crystal & symmetry & case & method & remark & result & observed \\
\hline
P_Ru substitutional defect at the coincidence-site interface of RuAl(110) and TiN(111) with Ti termination of TiN & - & solute coverage 1 atom per 1.64 nm², 13:21 coincidence cell, 11.3° rotation, TiN strained 1.7% and -1.2% & DFT (PBEsol) & the same calculation in r2SCAN missed its lab check; an idealized interface, with no sites tried inside the TiN; a lower, rearranged form isn't counted; the conductor would break within itself first & Rice-Wang change in cleavage work per impurity atom (negative when embrittling), impurity left on the RuAl side of the cleaved interface -1.22 eV & - \\
amorphous InGaZnO4 (cooled at 270 K/ps) & - & O atom (bonded to 1 In, 2 Ga and 1 Zn; to 1 In, 1 Ga and 1 Zn without the defect; 3.31 Å from the defect) at interstitial H (charge +1; as a hydroxyl; nearest metals Ga at 2.5 Å, In at 2.7 Å, Zn at 3.0 Å, In at 3.2 Å and Ga at 3.6 Å) & LAK on r2SCAN geometries & such values missed their lab check; a learned potential made the glass & C_Q(¹⁷O) -4.18 MHz & - \\
MgPd2 & Pnma & axes b < a < c & DFT (r2SCAN) & - & unit-cell edge length a 5.471 Å; lattice constant b 4.141 Å; cell length c 8.096 Å & a = 5.442, b = 4.167, c = 8.013 Å (powder X-ray diffraction, on the paper's own axes) \\
Cu & Fm3̄m & adsorbed atomic F on the (111) surface, non-reconstructed (557) slab, terraces 12.4 Å across, F at the (100)-type close-packed step, line density 1/(7.6 Å), F–Cu bonds: 1 to the step edge & DFT (PBEsol) & - & z − z(unrelaxed step edge) 1.51 Å; in-plane offset Δx from the unrelaxed step edge in the step-down direction 0.82 Å; nearest F–Cu separation 1.80 Å & - \\
Rh on free-standing 1L h-BN with a V_B whose 3 under-coordinated rim atoms are replaced by O & - & adatom at its adsorption site, supercell with 71 sheet atoms & HSE06+rVV10 on r2SCAN+rVV10 geometries & - & absolute HOMO level on the vacuum scale, atom side -4.63 eV; ε_LUMO relative to E_vac on the atom's side -2.34 eV & - \\
zinc-blende InP & F-43m & Ga on In's site next to a vacancy of In, in the lowest form on its migration path & hybrid DFT (HSE06) & the same calculation in r2SCAN missed its lab check & lowest principal value of the force dipole tensor at defect charge q = -3, Fermi level at the top of the valence band (positive when it dilates the crystal) -13.4 eV; median eigenvalue of P_ij for q = -3 and E_F = E_v (positive = lattice expansion) -12.9 eV; maximum eigenvalue of the elastic dipole tensor P_ij for q = -3 and E_F = E_VBM (positive = expansive) -11.8 eV & - \\
Al₂Cu & I4/mcm & P trapped at a vacancy of Al, P with 2 Cu and 4 Al neighbors & r2SCAN+rVV10 on rescaled r2SCAN geometries & not checked against measurements & E_b of interstitial P to the vacancy (no ZPE, E_b > 0 for attraction) 1.97 eV; trapping energy of interstitial phosphorus at the vacancy (positive if trapping is favourable, including r2SCAN zero-point energy) 1.99 eV & - \\
Ru(0001) with one hcp-bound O atom per four top-layer Ru atoms (2×2 periodicity) & - & intact adsorbed H2O, θ = 0.99 nm⁻² & r2SCAN on r2SCAN+rVV10 geometries & - & adsorbate-modified work function 4.67 eV & - \\